Calculated properties

MgSnF6 (P312)
functional: DFT (PBEsol)
bulk modulus B: 46 GPa

monoclinic La₂Pd₄PtAu₃Ag₂ (Pm, no. 6)
functional: DFT (PBEsol)
bulk modulus B: 139 GPa

cubic HfPt₇ (Fm-3m, no. 225)
functional: MACE-MPA-0 (machine-learned potential)
bulk modulus B: 241 GPa

monoclinic AuCu₃O₂ (P2, no. 3)
functional: DFT (PBEsol)
bulk modulus B: 127 GPa

trigonal SrMgPd₂Zn₂ (P-3m1, no. 164)
functional: hybrid DFT (HSE06)
bulk modulus B: 57 GPa

trigonal MgHgTe₂ (P3m1, no. 156)
functional: LDA+SOC
bulk modulus B: 42 GPa

orthorhombic InGa₃Al₂Sb₆ (Pmm2, no. 25)
functional: PET-OMAD-S (machine-learned potential)
bulk modulus B: 48 GPa

monoclinic Na₂LaBiSeS₃ (Pm, no. 6)
functional: DFT (PBEsol)
bulk modulus B: 41 GPa

tetragonal ZnAlGaSe₄ (I-4, no. 82)
functional: PET-OMAD-S (machine-learned potential)
bulk modulus B: 41 GPa

Ir2CdAl (P4/mmm)
functional: rev-vdW-DF2
bulk modulus B: 188 GPa

orthorhombic InAlB₂Sb₄ (Pmm2, no. 25)
functional: PET-MAD-S 1.6 (machine-learned potential)
bulk modulus B: 66 GPa

tetragonal Cu₂GaScS₄ (I-42m, no. 121)
functional: DFT (PBEsol)
bulk modulus B: 84 GPa

Mg3GeO (Pm-3m)
functional: rev-vdW-DF2
bulk modulus B: 80 GPa

Y4AsSb3 (Cmmm)
functional: PET-MAD-S 1.6 (machine-learned potential)
bulk modulus B: 63 GPa

tetragonal CaAg₅Ga (I-4m2, no. 119)
functional: DFT (PBEsol)
bulk modulus B: 87 GPa

monoclinic Ta₄CN₃ (P2/m, no. 10)
functional: MACE-MPA-0 (machine-learned potential)
bulk modulus B: 319 GPa

Zn2TiGeO6 (R3)
functional: rigid-ion Morse (force field)
bulk modulus B: 219 GPa

tetragonal ZrTa₂Ga₄ (I4/mmm, no. 139)
functional: DFT (PBEsol)
bulk modulus B: 153 GPa

V3Nb3Pt2 (Pmm2)
functional: MACE-MPA-0 (machine-learned potential)
bulk modulus B: 213 GPa

wurtzite InAs (P6₃mc, no. 186)
functional: DFT (PBEsol)
bulk modulus B: 55 GPa
lab value: InAs (zincblende, F-43m): bulk modulus 57.9 GPa

orthorhombic Sr₂AgAuPd₂Si₄ (C222, no. 21)
functional: hybrid DFT (HSE06)
bulk modulus B: 95 GPa

monoclinic Zr₄P₂Se₃S (Pm, no. 6)
functional: rVV10
bulk modulus B: 51 GPa

monoclinic KLiTl₂O₂ (Cm, no. 8)
functional: MACE-MPA-0 (machine-learned potential)
bulk modulus B: 22 GPa

orthorhombic BaAg₂InSn (Imm2, no. 44)
functional: PET-OMat-S (machine-learned potential)
bulk modulus B: 43 GPa

rhombohedral V₂AlC (R-3m, no. 166)
functional: DFT (PBEsol)
bulk modulus B: 174 GPa
lab value: V2AlC (P63/mmc): bulk modulus 201 GPa (powder, synchrotron X-ray diffraction in diamond-anvil cell)

hexagonal Mg₄Pt₂InAl (P-6m2, no. 187)
functional: PET-OMAD-S (machine-learned potential)
bulk modulus B: 90 GPa

tetragonal ZnSc₂InN (P4/mmm, no. 123)
functional: DFT (PBEsol)
bulk modulus B: 106 GPa

CaPb3Ga4O10 (P1)
functional: DFT (r2SCAN)
bulk modulus B: 115 GPa

NaAcPb2Se3S (Immm)
functional: DFT (PBEsol)
bulk modulus B: 50 GPa

tetragonal Mg₅SeTe₄ (I-4m2, no. 119)
functional: PBEsol+D3(BJ)
bulk modulus B: 42 GPa

Co2GaGe2 (P-3m1)
functional: PET-OMat-S (machine-learned potential)
bulk modulus B: 135 GPa

NaAg4Br5 (I4/mmm)
functional: GFN1-xTB (tight binding)
bulk modulus B: 48 GPa